Computed values

Experimentally, HfPtSn (F-43m) has a = 6.31 Å (diffraction). r²SCAN+D3 gives half-Heusler HfPtSn a lattice parameter a of 6.319 angstrom. PBE+D3 gives blue bronze K3Mo10O30 a lattice parameter a of 18.513 angstrom, a b of 7.554 angstrom, a unit-cell parameter c of 10.040 angstrom and a lattice angle β of 118.65 °. In experiments on ZrN (Fm-3m), a = 4.577 Å (fcc). r²SCAN-L gives cubic zirconium mononitride a lattice parameter a of 4.588 angstrom. Experimentally, HoPO4 (I41/amd) has a = 6.891, c = 6.031 Å (zircon). GGA-PBEsol predicts that xenotime holmium orthophosphate has a lattice parameter a of 6.857 angstrom and a unit-cell parameter c of 5.975 angstrom. Experiment gives CsYTe3O8 (R-3) a = 7.377, c = 28.933 Å (298 K, diffraction). MS2 gives CsYTe3O8 (R-3) a lattice parameter a of 7.317 angstrom and a unit-cell parameter c of 29.031 angstrom. Experimentally, MgTa2O6 (P42/mnm) has a = 4.713, c = 9.187 Å (trirutile). r²SCAN gives trirutile-type magnesium tantalate a lattice parameter a of 4.724 angstrom and a unit-cell parameter c of 9.191 angstrom. RPBE predicts that GeK4P4S12 (C2/c, #15) (remark: it relaxed far from the starting structure) has a lattice parameter a of 14.104 angstrom, a b of 8.497 angstrom, a unit-cell parameter c of 25.138 angstrom and a lattice angle β of 105.86 °. Experiment gives HfB2 (P6/mmm) a = 3.142, c = 3.477 Å (AlB2 type). SCAN predicts that AlB2-type HfB2 (P6/mmm) has a lattice parameter a of 3.120 angstrom and a unit-cell parameter c of 3.481 angstrom. In the lab, CaTiO3 (Pm-3m) shows a = 3.81 Å (perovskite (E2_1), indexed as cubic perovskite type). RPBE predicts that cubic CaTiO3 (Pm-3m) has a lattice parameter a of 3.916 angstrom. Experiment gives Mn3O8Ta2 (I41/a) a = 11.213, c = 9.772 Å (100 K, diffraction). optB86b-vdW gives Mn3O8Ta2 (I4_1/a, #88) a lattice parameter a of 11.230 angstrom and a unit-cell parameter c of 9.799 angstrom. Experiment gives Nb3Br8 (R-3m) a = 7.08, c = 38.975 Å (β). rev-vdW-DF2 gives Nb3Br8 (R-3m) a lattice parameter a of 7.082 angstrom and a unit-cell parameter c of 38.827 angstrom. In experiments on EuSe (Fm-3m), a = 6.2 Å. GGA-PBE gives rock-salt europium(II) selenide a lattice parameter a of 6.097 angstrom. When Al2Mg3O12Si3 (Ia-3d) is measured, a = 11.459 Å (pyrope). rev-vdW-DF2 gives Al2Mg3O12Si3 (Ia-3d, #230) a lattice parameter a of 11.512 angstrom. In experiments on AuTi3 (Pm-3n), a = 5.096 Å (A15, X-ray diffraction). optB86b-vdW gives β-AuTi3 (Pm-3n, #223) a lattice parameter a of 5.066 angstrom. Measurements on LiMgPO4 (Pnma) find a = 10.147, b = 5.909, c = 4.692 Å (diffraction, on the paper's own axes). r²SCAN0 predicts that lithium magnesium phosphate (Pnma, #62) has a lattice parameter a of 10.060 angstrom, a b of 5.855 angstrom and a unit-cell parameter c of 4.650 angstrom. In experiments on As2S3 (P21/c), a = 4.22, b = 9.57, c = 11.46 Å (monoclinic layered orpiment, powder XRD, on the paper's own axes). r²SCAN predicts that orpiment (diarsenic trisulfide) has a lattice parameter a of 4.476 angstrom, a b of 10.074 angstrom, a unit-cell parameter c of 12.212 angstrom and a lattice angle β of 111.04 °. In the lab, Cu2NiSn (Fm-3m) shows a = 5.92 Å (Cu2AlMn type (L21)). vdW-DF-cx predicts that Cu2NiSn (Fm-3m, #225) has a lattice parameter a of 5.995 angstrom. Measurements on CaN2Zn2 (P-3m1) find a = 3.464, c = 6.01 Å (powder X-ray diffraction). GGA-PBE gives CaN2Zn2 (P-3m1, #164) a lattice parameter a of 3.473 angstrom and a unit-cell parameter c of 6.039 angstrom. When TiCoSb (F-43m) is measured, a = 5.883 Å (C1b half-Heusler, X-ray powder diffraction). LAK gives half-Heusler titanium cobalt antimonide a lattice parameter a of 5.933 angstrom. As measured, GaNTi2 (P63/mmc) has a = 3.004 Å (hexagonal). HSEsol gives GaNTi2 MAX phase a lattice parameter a of 2.957 angstrom and a unit-cell parameter c of 13.178 angstrom. When Na (Im-3m) is measured, a = 4.3 Å (298 K). rev-vdW-DF2 predicts that bcc sodium has a lattice parameter a of 4.171 angstrom. When Bi12GeO20 (I23) is measured, a = 10.146 Å (body-centred cubic). optB88-vdW predicts that Bi12GeO20 (I23) has a lattice parameter a of 10.229 angstrom. Measurements on Co2TiGa (Fm-3m) find a = 5.85 Å (Heusler). AM05 predicts that Co2TiGa (Fm-3m) has a lattice parameter a of 5.747 angstrom. HSE06+D3 predicts that AsISe (P2_1/c, #14) has a lattice parameter a of 8.613 angstrom, a b of 3.980 angstrom, a unit-cell parameter c of 12.658 angstrom and a lattice angle β of 130.04 °.